Simulation summary

compound & space group & observed & functional & average volume per atom [A^3/atom] \\
\hline
Cr3 Si1 V2 & P-3m1, trigonal & - & r²SCAN & 12.7 \\
Bi2O3 & P42 & Bi2O3 (P-421c): volume 16.88 Å³/atom (diffraction) & r²SCANh & 22.4 \\
In2TaO5 & Cc & - & r²SCAN & 13.8 \\
KFeO2 & I-42d & KFeO2 (Pbca): volume 15.55 Å³/atom (diffraction) & r²SCAN+U & 15.8 \\
C1 O6 Zr2 & P2$_{1}$/c, monoclinic & - & r²SCAN+rVV10 & 11.7 \\
Cu2FeAlO5 & P2/c & - & r²SCAN+U & 9.8 \\
Ag1 Ge1 Sn2 Ta2 Ti1 Zn1 & C2, monoclinic & - & r²SCAN & 18.5 \\
Cr1 Ni1 Si2 & P2$_{1}$, monoclinic & - & r²SCAN & 11.5 \\
Ga4 O5 & C2/m, monoclinic & - & r²SCAN & 11.7 \\
Cr2 Mg2 S5 & P-6m2, hexagonal & - & r²SCAN+rVV10 & 18.5 \\
ZrMo2N4 & Cmc21 & - & r²SCAN & 11.3 \\
Ge3 Nb7 & P6$_{3}$/mmc, hexagonal & - & r²SCAN & 17.6 \\
N2 Ta1 & Pcca, orthorhombic & - & r²SCAN & 9.9 \\
Al1 Ni3 Sn1 & P2/m, monoclinic & - & r²SCAN & 13.5 \\
Co2 Nb1 Si1 & Cm, monoclinic & - & r²SCAN & 12.3 \\
Pd2 Rh1 & I4/mmm, tetragonal & - & r²SCAN & 14.5 \\
Ru3As2 & C2/m & - & r²SCAN+rVV10 & 14.6 \\
B3 F21 Mg2 Si2 & P3, trigonal & - & r²SCAN & 12.0 \\
Mo3 N5 Si1 Sn1 & P-1, triclinic & - & r²SCAN+rVV10 & 12.3 \\
C1 Mn7 & P4/mmm, tetragonal & - & r²SCAN & 13.4 \\
Mg2VRh5B2 & P4/mbm & - & r²SCAN & 12.7 \\
Mn8Si & Fmm2 & - & r²SCAN & 13.5 \\
PdTe6O13 & R-3 & - & HSE06+D3 & 14.3 \\
HgZnTe2 & P-4m2 & - & r²SCAN & 31.8 \\